First-principles data

| Compound | Symmetry | System | Method | Remark | Result | lab value |
|---|---|---|---|---|---|---|
| trigonal Pt5SSe8Te | P3m1 | biaxial ε_∥ = +1%, (0001) plane | r2SCAN+D3(BJ) | doubtful | lattice constant c 25.41 Å | - |
| rhombohedral WTa3S6 | R3 | +2.4% strain applied along the [11-20] axis | DFT-r2SCAN | - | lattice constant c 18.17 Å; volumetric mass density 8.649 g/cm3; average distance from each atom to its closest neighbor 2.418 Å; smallest first-neighbour distance of sulfur 2.386 Å; largest S–ligand distance in the first coordination shell 2.569 Å; average transverse strain -1.012 % | - |
| tetragonal GaInAu2S4 | I-42m | - | DFT-r2SCAN | doubtful: two programs disagree under PBEsol | lattice constant c 11.68 Å | - |
| ZnN2 | C2/m | - | DFT-r2SCAN | doubtful | lattice constant c 6.222 Å | - |
| rhombohedral calcium fluosilicate | R-3 | - | DFT-HSE06 | - | lattice constant c 13.69 Å; average distance from each atom to its closest neighbor 1.763 Å; smallest first-neighbour distance of fluorine 1.692 Å; largest F–ligand distance in the first coordination shell 1.692 Å | a = 5.35, c = 13.583 Å (laboratory powder X-ray diffraction) |
| tetragonal Co8Fe | I4/mmm | +0.8% strain applied along the [100] axis | DFT-PBEsol | - | lattice constant c 3.448 Å; volumetric mass density 9.249 g/cm3; average distance from each atom to its closest neighbor 2.430 Å; smallest first-neighbour distance of cobalt 2.419 Å; largest Co–ligand distance in the first coordination shell 2.518 Å; average transverse strain -0.237 % | - |
| SrCu2O2 | I41/amd | +1% biaxial strain in the (100) plane | DFT-HSE06 | - | lattice constant c 9.932 Å; volumetric mass density 5.453 g/cm3; average distance from each atom to its closest neighbor 1.976 Å; smallest first-neighbour distance of oxygen 1.848 Å; largest O–ligand distance in the first coordination shell 1.855 Å; lattice strain perpendicular to the (100) planes -0.962 % | unstrained SrCu2O2 (I41/amd): a = 5.469, c = 9.826 Å (powder), density = 5.51 g/cm³ (single crystal, direct density measurement) |
| rhombohedral BiBa4O6 | R-3c | biaxial ε_∥ = +2.4%, (10-10) plane | DFT-r2SCAN | - | lattice constant c 13.29 Å; volumetric mass density 6.584 g/cm3; average distance from each atom to its closest neighbor 2.464 Å; smallest first-neighbour distance of oxygen 2.286 Å; largest O–ligand distance in the first coordination shell 2.300 Å; lattice strain perpendicular to the (10-10) planes -2.253 % | - |
| tetragonal Sn2LaKO6 | P4/mmm | -1.2% strain applied along the [100] axis | DFT-r2SCAN | - | lattice constant c 8.194 Å; volumetric mass density 6.367 g/cm3; average distance from each atom to its closest neighbor 2.181 Å; smallest first-neighbour distance of oxygen 2.009 Å; largest O–ligand distance in the first coordination shell 2.088 Å; average transverse strain 0.276 % | - |
| CsKIn2F6 | R3 | +1.6% biaxial strain in the (10-10) plane | DFT-r2SCAN | - | lattice constant c 15.79 Å; volumetric mass density 4.299 g/cm3; average distance from each atom to its closest neighbor 2.290 Å; smallest first-neighbour distance of fluorine 2.090 Å; largest F–ligand distance in the first coordination shell 2.107 Å; lattice strain perpendicular to the (10-10) planes -1.924 % | - |
| CeNi2P2 | I4/mmm | -1.6% biaxial strain in the (100) plane | DFT-r2SCAN | - | lattice constant c 9.177 Å; volumetric mass density 7.507 g/cm3; average distance from each atom to its closest neighbor 2.399 Å; smallest first-neighbour distance of phosphorus 2.249 Å; largest P–ligand distance in the first coordination shell 2.308 Å; lattice strain perpendicular to the (100) planes 1.161 % | - |
| rhombohedral GaTa2C | R-3m | - | DFT-r2SCAN | doubtful | lattice constant c 20.43 Å | - |
| In2Au4SbBi | Fmmm | - | DFT-PBEsol | - | lattice constant c 11.42 Å; volumetric mass density 12.13 g/cm3; average distance from each atom to its closest neighbor 2.829 Å | - |
| Mn3N | P6322 | -0.8% biaxial strain in the (10-10) plane | DFT-r2SCAN | - | lattice constant c 4.484 Å; volumetric mass density 6.500 g/cm3; average distance from each atom to its closest neighbor 1.955 Å; smallest first-neighbour distance of nitrogen 1.953 Å; largest N–ligand distance in the first coordination shell 1.961 Å; lattice strain perpendicular to the (10-10) planes 0.543 % | - |
| Ir3AgCu2 | P3m1 | -0.5% biaxial strain in the (10-10) plane | DFT-r2SCAN | - | lattice constant c 13.18 Å; volumetric mass density 16.18 g/cm3; average distance from each atom to its closest neighbor 2.599 Å; smallest first-neighbour distance of copper 2.491 Å; largest Cu–ligand distance in the first coordination shell 2.708 Å; lattice strain perpendicular to the (10-10) planes 0.373 % | - |
| tetragonal Ga10NiLa2 | I4/mmm | biaxial ε_∥ = +3%, (100) plane | DFT-r2SCAN | - | lattice constant c 26.86 Å; volumetric mass density 6.761 g/cm3; average distance from each atom to its closest neighbor 2.628 Å; smallest first-neighbour distance of nickel 2.481 Å; largest Ni–ligand distance in the first coordination shell 2.568 Å; lattice strain perpendicular to the (100) planes -2.508 % | unstrained Ga10NiLa2 (Ce2NiGa10 type, I4/mmm): a = 4.292, c = 26.41 Å |